Simulation summary

Within PBE, CaB3C3 (R3m) is found to have a density of states within about 0.4 eV of the Fermi energy of 0.297 states/eV per atom.
fergusonite YNbO<sub>4</sub> was studied in r2SCAN+D3(BJ)-ATM, where its volume equals 12 A^3/atom. In the lab, YNbO4 (C2/c) shows a volume of 12.22 Å³/atom (diffraction).
Within PBE, tetragonal HfNbO₄ (P-4m2) (remark: doubtful) is found to have a density of states within about 0.4 eV of the Fermi energy of 0.522 states/eV per atom.
Within PBE, a TiMo(010) slab (No. 67) (d<sub>slab</sub> = 9.1 Å) (remark: doubtful: it includes the strain energy of another functional's geometry) is found to have a γ<sub>surf</sub> of 2.2 J/m^2.
Within PBE, Na<sub>2</sub>LiGa<sub>3</sub>S<sub>3</sub>Se<sub>3</sub> (No. 157) is found to have a polycrystalline shear wave velocity of 2.253 km s⁻¹ and a Debye temperature from elastic constants of 275.5 K.
Within HSE03, a 2D form of CdI2-type SnSe<sub>2</sub> (2-layer-thick film) is found to have a calculated energy band gap of 1.1 eV. In experiments on SnSe2 (P-3m1), the band gap is 1.0 eV (n-type).
a WC-type ZrS(11-20) slab (d<sub>slab</sub> = 5.2 Å) was studied in PBE, where its mean nearest-neighbour distance equals 2.588 Å, its separation of the film's two opposite outermost atomic planes equals 3.703 Å and its minimum nearest-neighbour distance equals 2.576 Å.
Within r2SCAN+rVV10, Pr (No. 194) is found to have a density of states within about 0.2 eV of the Fermi energy of 5.166 states/eV per atom, an average electron speed at the Fermi level of 0.883 10⁵ m/s, a degree of spin polarisation around E<sub>F</sub> of 86.72 % and a maximum site-projected spin moment of 2.781 μ_B. When Pr (α-dcph, P63/mmc) is measured, the ordered moment is 0.36 μB (for Pr).
Within PET-OMat-S (machine-learned potential), Ag<sub>2</sub>In<sub>3</sub> (No. 164) is found to have a frequency of the lowest Γ-point optical mode (negative values denote imaginary frequencies) of 48.82 cm⁻¹.
Within r2SCAN, Al<sub>5</sub>GaP<sub>2</sub>As<sub>3</sub>Sb (No. 8) is found to have a unit-cell parameter a of 14.92 Å, a lattice parameter b of 4.011 Å, a unit-cell parameter c of 9.601 Å and a lattice angle β of the conventional cell of 105.9 degrees.
a BaFe<sub>2</sub>S<sub>4</sub>(100) slab (No. 87) (d<sub>slab</sub> = 7.3 Å) was studied in LDA (remark: doubtful), where its WF equals 4.7 eV.
tetragonal PbWO<sub>4</sub> was studied in HSE06@PBE, where its calculated energy band gap equals 4.5 eV. In the lab, PbWO4 (I41/a) shows a band gap of 4.7 eV (thermoluminescence and photocurrent).